Calculated properties

Compound & Symmetry & System & Theory & Remark & Result & observed \\
\hline
MgCdZnS3 & R3m & - & SevenNet-0 (machine-learned potential) & - & atomic volume 23.1 A^3/atom & - \\
tetragonal MgLi$_{2}$SbS$_{4}$ & I$\bar{4}$2m & - & vdW-DF3-opt1 & - & atomic volume 22.4 A^3/atom & - \\
tetragonal BaSrZr$_{2}$O$_{6}$ & I$\bar{4}$2m & - & r²SCAN+D3(BJ)-ATM & - & average electron effective mass 0.71 m_e & - \\
Mg4Pt2GaSi & P-6m2 & - & r²SCAN+rVV10+SOC & - & enthalpy of formation -0.67 eV/atom & - \\
monoclinic Na$_{3}$Ag$_{2}$AuC$_{6}$ & C2/m & - & B3LYP & - & atomic volume 19.6 A^3/atom & - \\
triclinic TaNb$_{3}$As$_{4}$P$_{4}$ & P1 & - & PET-MAD-S 1.6 (machine-learned potential) & - & polycrystalline transverse sound velocity 3.324 km/s; θ$_{D}$ from the mean sound velocity 425.1 K & - \\
cubic V & Im$\bar{3}$m & -0.75% [111] uniaxial strain & hybrid DFT (HSE06) & - & Fermi velocity averaged over the Fermi surface 5.233 10⁵ m/s & - \\
tetragonal Pt$_{2}$CuIn & P4/mmm & - & DFT (PBEsol) & - & enthalpy of formation -0.37 eV/atom & - \\
PtRh3 & Cmmm & - & optPBE-vdW & without LO-TO splitting & top zone-centre optical mode 225 cm⁻¹ & - \\
CaSiF6 & Fm-3m & - & DFT (LDA) & - & G$_{VRH}$ 30.88 GPa; E$_{Hill}$ 82.08 GPa; C$_{11}$ 209.9 GPa; C$_{12}$ 14.97 GPa; C$_{44}$ 10.57 GPa & - \\
orthorhombic CoNiAl$_{2}$ & Pmc2$_{1}$ & - & DFT (PBEsol) & - & electronic DOS in a window of about ±0.2 eV centered on the Fermi energy 0.676 states/eV per atom; G$_{VRH}$ 41.62 GPa; E$_{Hill}$ 115.2 GPa; Voigt-Reuss-Hill Poisson ratio ν$_{VRH}$ 0.383; longitudinal wave velocity of the polycrystalline aggregate 6.045 km/s; polycrystalline transverse sound velocity 2.630 km/s & - \\
Ag2GaBTeSe3 & P1 & - & PBEsol+D3 & - & orientationally averaged effective hole mass (harmonic average) 0.241 m_e; energy relative to the composition-weighted average of Ag$_{2}$GaBSe$_{4}$ and Ag$_{2}$GaBTe$_{4}$ in their I$\bar{4}$ forms 0.195 meV atom⁻¹ & - \\
monoclinic Sr$_{3}$FeCu$_{2}$O$_{6}$ & C2/m & - & LDA+SOC & - & magnetic moment per atom 0.27 μB/atom & - \\
Ca2Mg3Cu & R-3m & - & PET-OMAD-S (machine-learned potential) & without LO-TO splitting & top zone-centre optical mode 297 cm⁻¹ & - \\
orthorhombic Ti$_{2}$CuAl$_{3}$ & Cmmm & with the lattice vectors of Ti$_{2}$PtAl$_{3}$ & hybrid DFT (HSE06) & - & theoretical band gap 0.00 eV & - \\
tetragonal FeSi$_{2}$ & - & -2.4% (001) biaxial strain & DFT (r2SCAN) & - & atomic volume 11.8 A^3/atom & unstrained FeSi2 (P4/mmm): volume = 12.47 Å³/atom (diffraction) \\
tetragonal AlP & P4$_{2}$/mnm & - & TM & - & theoretical minimum direct band gap 1.889 eV & AlP (zincblende, F-43m): smallest direct gap = 3.62 eV (298 K) \\
monoclinic Zn$_{3}$Al & C2/m & +2% (010) biaxial strain & DFT (r2SCAN) & - & lowest optical-branch frequency at the BZ center (negative for an imaginary mode) 80.53 cm⁻¹ & - \\
cubic TiNbVW & F$\bar{4}$3m & +0.75% (001) biaxial strain & vdW-DF3-opt2 & - & lowest optical-branch frequency at the BZ center (negative for an imaginary mode) 160.1 cm⁻¹ & - \\
triclinic NaHgBiBr$_{3}$Cl$_{3}$ & P1 & - & MACE-MPA-0 (machine-learned potential) & - & enthalpy of formation -1.09 eV/atom & - \\
HfRu2As2 & I4/mmm & - & PET-MAD-S 1.6 (machine-learned potential) & without LO-TO splitting & top zone-centre optical mode 351 cm⁻¹ & - \\
rhombohedral Cu$_{2}$SnBr$_{6}$ & R$\bar{3}$ & pressurized to 8 GPa & PET-MAD-S 1.6+D3(BJ) (machine-learned potential) & - & lowest optical-branch frequency at the BZ center (negative for an imaginary mode) 35.50 cm⁻¹ & - \\
hexagonal Hf$_{4}$O$_{2}$AsTe & P$\bar{6}$m2 & - & DFT (r2SCAN) & - & enthalpy of formation -1.40 eV/atom & - \\
trigonal TiSiC$_{2}$ & P3m1 & - & PET-OMat-S (machine-learned potential) & - & G$_{VRH}$ 80.84 GPa; E$_{Hill}$ 210.7 GPa; C$_{11}$ 326.9 GPa; C$_{12}$ 108.7 GPa; C$_{13}$ 126.6 GPa; C$_{33}$ 238.4 GPa & - \\